First-principles data

* Ge1 Pb4 S2 Se3 (space group R-3m), -1.5% biaxial strain parallel to (11-20), zero out-of-plane strain: HSE06 mean nearest-neighbour (NN) spacing 2.910 angstrom, shortest S–neighbor distance in the first coordination shell 2.935 angstrom, first-shell S bond distance (max.) 2.964 angstrom
* ordered GaTe0.25Se0.75 (space group Cm), uniaxial strain ε = +0.8% along [010]: rev-vdW-DF2 average electron effective mass 0.10 m_0
* Mg2LaZnSb3 (space group P63/mmc): HSE06 mean atomic volume 30 A^3/atom
* As2 La4 S1 Se2 (space group C2/m): HSE06 density of states within about 0.2 eV of the Fermi energy 0.214 states/eV per atom
* Ag1 Cd5 (space group P4/mmm): PBEsol mean atomic volume 20 A^3/atom
* silver arsenate (space group R3c), uniaxial strain ε = -0.5% along [11-20]: r²SCAN mean atomic volume 14 A^3/atom; vs experiment: unstrained Ag3AsO4 (P-43n): volume = 14.31 Å³/atom (diffraction)
* ordered CuInSe1.75S0.25 (space group Imm2), uniaxial strain ε = -3.6% along [010]: r²SCAN first-shell In bond distance (max.) 2.615 angstrom, average Poisson strain 1.170 %
* Au2 S4 W1 (space group I-42m): r²SCAN+rVV10 mean atomic volume 23 A^3/atom
* Ruddlesden-Popper Ba2SnO4 (space group I4/mmm), +1% uniaxial strain along [110]: PET-OMAD-S (machine-learned potential) total energy per atom referenced to zero strain 0.740 meV atom⁻¹, longitudinal stress in uniaxial tension (+) or compression (−) 1.435 GPa
* ordered Zr0.5Ti0.5NiSi (space group R3m): PBEsol (remark: doubtful) average high-frequency dielectric constant 21.26, static refractive index n(0) averaged over directions 4.610
* Mo1 Nb1 S4 (space group R3m): optB88-vdW (remark: doubtful: it includes the strain energy of another functional's geometry) enthalpy of formation -1.2 eV atom⁻¹
* Ag6 Ge1 O8 S1 (space group I41/amd), -0.5% equibiaxial strain in (001): HSE06 calculated E_g^dir 0.805 eV